EAM (force field) run on PdNi2 (10-10) (P-3m1, no. 164), 11.4 Å slab finished: surface energy γ = 1.66 J/m^2
GGA-PBE run on LiAuSn, thin (10-10)-oriented layer, with a thickness of about 8 Å finished: a = 4.743 Å, b = 6.145 Å, average nearest-neighbor distance ⟨d_NN⟩ = 2.830 Å, distance between the outermost atomic planes = 6.931 Å
GGA-PBE run on WReB (110) (Fmmm, no. 69), 4.0 Å slab finished: E_vac − E_F = 4.27 eV
PBE+D3(BJ) run on half-Heusler MgCuBi (110), 11.2 Å slab finished: E_vac − E_F = 4.11 eV
LDA run on ordered HgTe0.5Se0.5 (P-4m2, no. 115), neutral hydrogen at an interstitial site (H_i), 32-atom simulation cell, with respect to the elemental phases (remark: doubtful: it includes the strain energy of another functional's geometry) finished: formation energy E_f = 0.29 eV
GGA-PBE run on monoclinic zinc tungstate finished: closest atom–atom distance = 1.811 Å
SevenNet-0+D3(BJ) (machine-learned potential) run on ordered InSe0.5S0.5 (P-3m1, no. 164), ultrathin sheet, 1L finished: energy of cleavage = 0.30 J/m^2
r²SCAN run on ordered CdS0.5Se0.5 (11-20) (R-3m, no. 166), 5.9 Å slab finished: E_vac − E_F = 5.04 eV
rev-vdW-DF2 run on WMoSe4 (P-6m2), Ta substituting for Mo, 1 in 4 finished: substitutional energy = -0.29 eV
WC run on HfCd (110) (P4/nmm, no. 129), 8.6 Å slab finished: mean density of states in a window of roughly ±0.2 eV centred on E_F = 0.788 states/eV per atom
GGA-PBEsol run on RbLuOS (11-20) (R3m, no. 160), 7.4 Å slab (remark: doubtful: it includes the strain energy of another functional's geometry) finished: surface energy γ = 0.45 J/m^2
r²SCAN run on SrZn2Sb2 (P-3m1), Ge substituting for Sb, 1 in 12 (remark: doubtful) finished: mean density of states in a window of roughly ±0.4 eV centred on E_F = 0.119 states/eV per atom
LDA run on indium(III) fluoride (11-20) (R-3c, no. 167), 13.5 Å slab (remark: doubtful: it includes the strain energy of another functional's geometry) finished: surface energy γ = 0.89 J/m^2
LDA run on ordered InTe0.5Se0.5 (R3m, no. 160), ultrathin sheet, N = 2 layers finished: energy of cleavage = 0.18 J/m^2
GGA-PBEsol run on PdNiGeSi (Pmm2, no. 25) finished: a = 3.266 Å, b = 3.302 Å, unit cell dimension c = 4.975 Å, density ρ = 8.227 g/cm³, average nearest-neighbor distance ⟨d_NN⟩ = 2.441 Å, closest atom–atom distance = 2.424 Å
r²SCAN run on In2Al2P3As (Pmm2), Zn substituting for Al (next to 4 P), 1 in 8 finished: a = 4.054 Å, b = 8.079 Å, unit cell dimension c = 5.748 Å, average bond length at the dopant site (4 nearest neighbors) = 2.400 Å, per-atom volume change ΔV/V_0 = -0.137 %
GGA-PBEsol run on 4H-elemental silver finished: mean density of states in a window of roughly ±0.2 eV centred on E_F = 0.280 states/eV per atom, avg. Fermi velocity v_F = 13.56 10⁵ m/s
GGA-PBEsol run on ordered RuGa0.5Al0.5 (P4/mmm, no. 123) finished: mean density of states in a window of roughly ±0.2 eV centred on E_F = 0.848 states/eV per atom, avg. Fermi velocity v_F = 4.550 10⁵ m/s, G_VRH = 111.6 GPa, E_VRH = 287.4 GPa, elastic stiffness constant C11 = 337.9 GPa, elastic stiffness constant C12 = 168.7 GPa
r²SCAN run on In2AsP (P3m1), (11-20) surface, 4.2 Å film finished: IP = 5.67 eV
LDA (VWN) run on Al2PBi (R-3m, no. 166), hafnium on the aluminum site (Hf_Al), 12.5% Hf doping, -1.2% biaxial strain in the (0001) plane finished: mean density of states in a window of roughly ±0.4 eV centred on E_F = 0.468 states/eV per atom
GGA-PBEsol run on TiRuGe, thin (001)-oriented layer, around 12 Å in thickness, indices relative to the ordered structure's axes, outermost Ti exchanged for Ta finished: mean density of states in a window of roughly ±0.2 eV centred on E_F = 0.605 states/eV per atom
optB88-vdW run on rhodium dioxide (P4_2/mnm, no. 136) finished: E_form = -1.09 eV per atom [observed: formation enthalpy -244.9 kJ/mol (powder, 298.15 K, solid-state EMF cell)]
GGA-PBE run on AgCuI2 (P3m1, no. 156), neutral copper-on-silver antisite (Cu_Ag), supercell size: 36 atoms finished: calculated largest energy gap near the Fermi level = 0.972 eV, calculated energy gap between occupied and unoccupied states = 0.972 eV
PBE+D3(BJ) run on hafnium diselenide (P-3m1, no. 164), phosphorus on the selenium site (P_Se), 12.5% P doping, -1% biaxial strain in the (0001) plane finished: a = 3.678 Å, unit cell dimension c = 5.945 Å, average bond length at the dopant site (3 nearest neighbors) = 2.553 Å, per-atom volume change ΔV/V_0 = -2.368 %